formula	space group	method	result	experiment
NaCl-type lanthanum monoselenide	-	r2SCAN+rVV10	a-axis length 6.080 angstrom	a = 6.066 Å (NaCl type)
CuY	Pm-3m, #221	r2SCAN+D4	a-axis length 3.451 angstrom	a = 3.476 Å (CsCl type, 298 K)
Cs2Ba3P4O14	P212121, #19	MS2	a-axis length 8.972 angstrom; length of lattice vector b 9.702 angstrom; lattice constant c 18.792 angstrom	a = 9.017, b = 9.606, c = 18.689 Å (296 K, diffraction, on the paper's own axes)
monoclinic boron sulfide	-	GGA-PBEsol	a-axis length 4.101 angstrom; lattice constant c 18.826 angstrom	-
σ-AlTa2	-	r2SCAN0	a-axis length 9.894 angstrom; lattice constant c 5.176 angstrom	a = 9.828, c = 5.232 Å (Nb2Al type)
triclinic CuWO4	P-1	BEEF-vdW	a-axis length 4.913 angstrom; length of lattice vector b 4.952 angstrom; lattice constant c 6.130 angstrom; angle between the b and c axes 86.91 degrees; interaxial angle β 78.71 degrees; γ 85.17 degrees	a = 4.709, b = 5.845, c = 4.884 Å (triclinic cuproscheelite, powder x-ray diffraction, on the paper's own axes)
K2SiO3	P21/c	BEEF-vdW	a-axis length 6.371 angstrom; length of lattice vector b 13.088 angstrom; lattice constant c 16.020 angstrom; interaxial angle β 107.49 degrees	-
antifluorite diberyllium boride	-	revPBE	a-axis length 4.597 angstrom	a = 4.661 Å (fluorite type)
D03 trimanganese silicide	-	HSE06+D3	a-axis length 6.078 angstrom	a = 5.722 Å (DO3)
antifluorite sodium sulphide	Fm-3m, #225	r2SCAN+rVV10	a-axis length 6.484 angstrom	a = 6.539 Å (antifluorite)
FeB-type lanthanum monosilicide	-	HSEsol	a-axis length 8.394 angstrom; length of lattice vector b 3.971 angstrom; lattice constant c 6.012 angstrom	a = 8.38, b = 3.99, c = 6.02 Å (diffraction, on the paper's own axes)
Pb2O3	P21/c	RPBE	a-axis length 7.802 angstrom; length of lattice vector b 5.830 angstrom; lattice constant c 8.123 angstrom; interaxial angle β 112.32 degrees	-